GGA-PBE gives LiAgF2 in R-3m (uniaxial strain ∥ [1-100]: -3%, transverse dimensions constant) (remark: without LO-TO splitting) a highest-frequency Γ mode without LO–TO splitting of 465 cm⁻¹.
In experiments on unstrained BN (hexagonal, P63/mmc), the highest zone-centre phonon is 1370 cm⁻¹ (Lorentz oscillator parameters from literature infrared data). rev-vdW-DF2 gives h-BN in P63/mmc (-2.25% biaxial strain in the (0001) plane) (remark: without LO-TO splitting) a highest-frequency Γ mode without LO–TO splitting of 1474 cm⁻¹.
r²SCAN gives Pt2Mo-type VNi2 in Immm (uniaxially strained by -2% along [100]) (remark: without LO-TO splitting) a highest-frequency Γ mode without LO–TO splitting of 285 cm⁻¹.
MACE-MPA-0 (machine-learned potential) predicts that Hf2Ni2GeSi in Pmn21 (remark: without LO-TO splitting) has a highest-frequency Γ mode without LO–TO splitting of 357 cm⁻¹.